First-principles data

SCC-DFTB (tight binding) predicts that 4H hexagonal Ag(0001) surface (4.7-Å-thick slab) (remark: doubtful: the k-mesh, or the interpolation on it, may be too coarse) has a specific surface energy of 1.04 J/m². As measured, Ag (Fm-3m) has a mean surface energy of 1.1 J/m².
r2SCAN meta-GGA gives SnSi3Ge4 (P-43m) a calculated E_gap of 0.50 eV.
rev-vdW-DF2 gives WPtPd(100) surface (Imm2) (5.5-Å-thick slab) (remark: doubtful: it includes the strain energy of another functional's geometry) a specific surface energy of 2.54 J/m².
r2SCAN meta-GGA predicts that ilmenite NiTiO3(0001) surface (13.6-Å-thick slab) (remark: not the ground state) has a net magnetic moment μ of 0.40 Bohr magnetons per atom.
HSE06@PBE predicts that Se(Cl) in α-BeCl2 (1-in-20 replacement) has a calculated largest energy gap near the Fermi level of 4.370 eV, a calculated occupied-unoccupied gap of 2.296 eV, a total spin moment ms of the cell of 1 μ_B and a maximum atom-resolved spin moment of 0.370 μ_B.
r2SCAN meta-GGA predicts that the (100) surface plane of lautite (CuAsS) (16.8-Å-thick slab) has an ionisation energy of 4.31 eV.
MS2 predicts that Si(As) (8-fold site) in YCuAs2 (P4/nmm) (1-in-16 replacement) has a density of states N(E) averaged over approximately EF ± 0.4 eV of 0.190 states/eV per atom.
r2SCAN meta-GGA predicts that Hf(i)⁰ in zinc-blende HfC (F-43m) (supercell of 32 atoms, under hafnium-rich conditions) (remark: doubtful) has a formation energy E_f of 3.40 eV.
HSE06@PBE gives ZrSiN2F2(010) surface (Fdd2) (9.8-Å-thick slab) a CBM depth below vacuum of 2.73 eV.
GGA-PBEsol predicts that ε-CoSi(001) surface (4.4-Å-thick slab) has a work function φ of 4.72 eV. When CoSi (P213) is measured, the work function is 4.87 eV (polycrystal).
GGA-PBE gives ScTaO4 (Pc) a directional harmonic mean hole mass ⟨1/mh*⟩⁻¹ of 2.622 m_0.
PET-MAD-S 1.6 (machine-learned potential) predicts that Ge4Te3S (Pm-3m) (remark: doubtful: the cell and its end members may not have kept one structure) has a ΔE_mix vs. Fm-3m GeS and Fm-3m GeTe of 60.64 meV/atom.
PET-MAD-S 1.6 (machine-learned potential) predicts that fluorite-type NiSi2(111) surface (6.2-Å-thick slab) has a specific surface energy of 1.31 J/m².
r2SCAN meta-GGA predicts that orthorhombic Ta3N5 has a calculated Eg^dir of 1.793 eV.
HSE06 hybrid DFT predicts that SnSi2Ge3(010) surface (Cm) (4.0-Å-thick slab passivated with hydrogen) has a CBM depth below vacuum of 2.63 eV.
PBE+D3(BJ) predicts that a sheet of NbSe2 (P63/mmc) (1 layer) has a formation enthalpy of -0.73 eV atom⁻¹.
PET-MAD-S 1.6+D3(BJ) (machine-learned potential) predicts that a two-dimensional (2D) nanosheet of AgCuF4 (P21/c) (1-layer) has a cleavage energy Ecl of 0.67 J/m².
GGA-PBE gives V(Ge)⁰ in GeSiO4 (Cmmm) (24-atom supercell, referenced to the pure elements) a formation energy E_f of 10.33 eV.
WC gives Tl3AsSeS2 (Cm) (remark: doubtful: the cell and its end members may not have kept one structure) a ΔE_mix vs. R3m Tl3AsS3 and R3m Tl3AsSe3 of -0.147 meV/atom.
GGA-PBE gives Ta(Zr) (next to 6 N) in Hf3Zr2C2N3 (R3m) (Ta doping level: 25%) a density of states N(E) averaged over approximately EF ± 0.4 eV of 0.249 states/eV per atom.
SevenNet-l3i5 (machine-learned potential) gives MnRe3Ni8In4 (Pm-3m) (remark: doubtful: the cell and its end members may not have kept one structure) a ΔE_mix vs. Fm-3m MnNi2In and Fm-3m ReNi2In of 13.43 meV/atom.
PBE+D3(BJ) predicts that a two-dimensional (2D) nanosheet of BiInSe3 (C2/m) (1-layer) has a formation enthalpy of -0.38 eV atom⁻¹.
r2SCAN meta-GGA predicts that Ag5PS4ICl (Pm) has a volume per atom of 22.9 Å³ per atom.
GGA-PBEsol predicts that CsRbO2 (Imm2) has a formation enthalpy of -1.08 eV atom⁻¹.
r2SCAN meta-GGA predicts that NiPt7 (Fmmm) (close dopant pair) has a shortest Ni···Ni pair distance d_min of 2.747 angstrom.
DFT-LDA gives a two-dimensional (2D) nanosheet of BiSbSeTe2 a calculated E_gap of 0.75 eV.
GGA-PBEsol predicts that CoAg(11-20) surface (P-6m2) (5.3-Å-thick slab) has an average nearest-neighbour interatomic distance of 2.401 angstrom, a z_max − z_min of the slab's atomic positions of 4.261 angstrom and a minimum distance between any two atoms of 2.189 angstrom.
GGA-PBE predicts that a neutral Cu-on-Al antisite (next to 5 Al and 6 Cu) in eta2-AlCu (C2/m) (30-atom cell) has a density of states N(E) averaged over approximately EF ± 0.4 eV of 0.221 states/eV per atom.
r2SCAN+rVV10 predicts that a sheet of MnZnCl4 (C2/m) (1 layer) has a CBM depth below vacuum of 3.98 eV.
GGA-PBE gives Sb(Al)⁰ (next to 3 As and 1 Sb) in Al2AsSb (R3m) (28-atom supercell, referenced to the pure elements) a formation energy E_f of 1.65 eV.
rev-vdW-DF2 gives a two-dimensional (2D) nanosheet of Td-WSe2 (2L) a work function φ of 5.10 eV. In experiments on WSe2 (P63/mmc), the work function is 3.95 eV (monolayer, film, UPS).
WC gives rock-salt LaP(001) surface (18.1-Å-thick slab) (remark: doubtful: it includes the strain energy of another functional's geometry) a specific surface energy of 0.69 J/m².